DFT results

According to DFT (r2SCAN), GaAl<sub>5</sub>Co<sub>2</sub>Ti<sub>4</sub> [I4/mmm] has a cell volume per atom of 14.4 Å3/atom.

According to r2SCAN+D4, GaLi<sub>2</sub>LuS<sub>4</sub> [I-4] has a cell volume per atom of 22.0 Å3/atom.

At the DFT (r2SCAN) level, Heusler InPd<sub>2</sub>Gd shows a minimum optical phonon frequency ω<sub>min</sub> at the Γ point (imaginary modes negative) of 68.66 1/cm.

According to DFT (r2SCAN), In3AlP4 [P-4m2] (remark: without LO-TO splitting) has a highest-frequency Γ mode without LO–TO splitting of 414 1/cm.

According to r2SCANh, Au<sub>2</sub>ThCs<sub>2</sub>Se<sub>4</sub> [C2/m] has a calculated E<sub>g</sub>^dir of 2.234 eV.

According to rVV10, MgCdO2 [R3m] has a cell volume per atom of 14.5 Å3/atom.

At the GFN1-xTB (tight binding) level, InGa3P2As2 [P3m1] (at 4 GPa) shows a minimum optical phonon frequency ω<sub>min</sub> at the Γ point (imaginary modes negative) of 25.09 1/cm.

According to DFT (r2SCAN), Zr<sub>2</sub>CaTeO<sub>8</sub> [Cmmm] (ε<sub>biax</sub> = -3% in the (001) plane) (remark: without LO-TO splitting) has a highest-frequency Γ mode without LO–TO splitting of 852 1/cm.

According to DFT (r2SCAN), ZrHfGe<sub>2</sub>O<sub>8</sub> [Cm] (at p = 5 GPa) has a cell volume per atom of 11.9 Å3/atom.

At the DFT (r2SCAN) level, Pd<sub>2</sub>MgCa<sub>2</sub> [Immm] (ε<sub>biax</sub> = +0.8% in the (001) plane) shows an average DOS within approximately ±0.2 eV of the Fermi level of 0.402 states/eV per atom, a strain energy per atom of 1.090 meV atom⁻¹ and a direction-averaged in-plane stress σ<sub>ip</sub> (positive for tension) of 0.926 GPa.

At the DFT (r2SCAN) level, Cd<sub>4</sub>MgS<sub>2</sub>Se<sub>3</sub> [Imm2] (ε<sub>biax</sub> = +1.5% in the (001) plane) shows a total (electronic + ionic) dielectric constant of 9.1.

At the PET-OMAD-S (machine-learned potential) level, YZr2Rh3 [P4/mmm] shows a minimum optical phonon frequency ω<sub>min</sub> at the Γ point (imaginary modes negative) of 57.24 1/cm.

According to DFT (r2SCAN), dimanganese arsenide [P4/nmm] (remark: doubtful) has a cell volume per atom of 15.7 Å3/atom. When it is measured, the volume is 14.86 Å³/atom (diffraction).

According to DFT (r2SCAN), TiV<sub>3</sub>C<sub>2</sub>Ge<sub>2</sub> [P3m1] has a mass per unit volume of 6.353 g/cc, a mean nearest-neighbour distance of 2.191 Å, an a-axis lattice constant of 3.020 Å, a c-axis length of 12.24 Å and a mean distance between the vanadium site and the 3 closest atoms of 2.042 Å.

According to DFT (LDA), LuNbSe4 [C2/c] (remark: doubtful: it includes the strain energy of another functional's geometry) has a formation energy per atom of -1.02 eV atom⁻¹.

According to PET-OMat-S (machine-learned potential), VHf<sub>3</sub>C<sub>2</sub>Si<sub>2</sub> [P3m1] has a formation energy per atom of -0.71 eV atom⁻¹.